Computed values

Formula	Space group	Theory	Volume [Å³ per atom]	experimental value
ZrNi3Ge2	C2/m	DFT (r2SCAN)	14	-
Ni21Ge2B6	Fm-3m	DFT (r2SCAN)	10	-
TlYP2Se6	P21	DFT (r2SCAN)	27	-
Nd2GeI2	P-3m1	HSE06+D3	34	-
La2O2(SO4)	C2/c	r2SCANh	14	-
KMn4Se8	R-3m	DFT (r2SCAN)	28	-
ordered UGe1.5Si1.5	Pmmm	DFT (r2SCAN)	18	-
Al2SnTe	I-42d	HSE06+D3	29	-
Ba2Ga	I4/mmm	vdW-DF3-opt2	41	-
Zn2SiTe4	I-42m	DFT (r2SCAN)	31	-
Mo2Si4O7(PO4)4	P-1	r2SCAN+U	14	volume = 13.73 Å³/atom (diffraction)
Ba2ZnTeO6	Fm-3m	DFT (r2SCAN)	14	-
VRh3	Pm-3m	DFT (r2SCAN)	13	volume = 13.55 Å³/atom (diffraction)
La2Pd2O5	P42/m	DFT (r2SCAN)	14	volume = 14.05 Å³/atom (diffraction)
1T-ZrTe2	-	r2SCAN+D4	32	-
ordered HgGeAs0.5P1.5	C2	hybrid DFT (HSE06)	23	-
MgS2O7	P-1	DFT (r2SCAN)	14	-
MnIr2	Immm	DFT (r2SCAN)	14	-
Sc7Pd2Te2	Imm2	revTPSS	22	-
Y6C3Te2	R-3m	DFT (r2SCAN)	23	-
chalcopyrite MgSnAs2	-	DFT (r2SCAN)	28	-
Li4GeO4	Cmcm	hybrid DFT (HSE06)	10	volume = 9.60 Å³/atom (diffraction)
LiSbO3	R-3	DFT (r2SCAN)	11	LiSbO3 (Pnna): volume = 10.78 Å³/atom (diffraction)
TbFe2Ge2	I4/mmm	DFT (r2SCAN)	17	-
Sr2CaWO6	P21/c	DFT (r2SCAN)	14	volume = 13.84 Å³/atom (293 K, diffraction)
CsLiCrO4	F-43m	DFT (r2SCAN)	19	-
Ta3Be2	P4/mbm	r2SCAN+rVV10	14	-
ScNi4In	F-43m	DFT (r2SCAN)	13	-
Ag2CdGeTe2Se2	C2	r2SCAN+rVV10	29	-
Ti3SiN2	P63/mmc	DFT (r2SCAN)	11	-
Li2SrAg2	P4/mmm	DFT (PBEsol)	22	-
La2Hg3	Cmcm	DFT (r2SCAN)	28	-